{"formula": "GdRh", "sg": "Pm-3m", "xc": "r2SCAN+D3", "volume per atom [Å3/atom]": 20.1, "experiment": "volume = 20.27 Å³/atom (diffraction)"}
{"formula": "Li2EuGeS4", "sg": "I-42m", "xc": "r2SCAN+D4", "volume per atom [Å3/atom]": 20.3}
{"formula": "antifluorite lithium telluride", "sg": "Fm-3m", "xc": "MS2", "volume per atom [Å3/atom]": 22.4, "experiment": "volume = 22.93 Å³/atom (diffraction)"}
{"formula": "KOs2O6", "sg": "Fd-3m", "xc": "LDA", "volume per atom [Å3/atom]": 13.9, "experiment": "volume = 14.25 Å³/atom (diffraction)"}
{"formula": "celestine (strontium sulfate)", "sg": "Pnma", "xc": "r2SCAN0", "volume per atom [Å3/atom]": 12.7, "experiment": "volume = 12.83 Å³/atom (diffraction)"}
{"formula": "aluminum chloride", "sg": "C2/m", "xc": "optB88-vdW", "volume per atom [Å3/atom]": 22.3, "experiment": "volume = 22.09 Å³/atom (diffraction)"}
{"formula": "magnesium aluminate spinel", "xc": "revTPSS", "volume per atom [Å3/atom]": 9.6, "experiment": "volume = 9.45 Å³/atom (diffraction)"}
{"formula": "Zn4Si2O7(OH)2·H2O", "sg": "Imm2", "xc": "r2SCANh", "volume per atom [Å3/atom]": 11.4, "experiment": "volume = 11.48 Å³/atom (diffraction)"}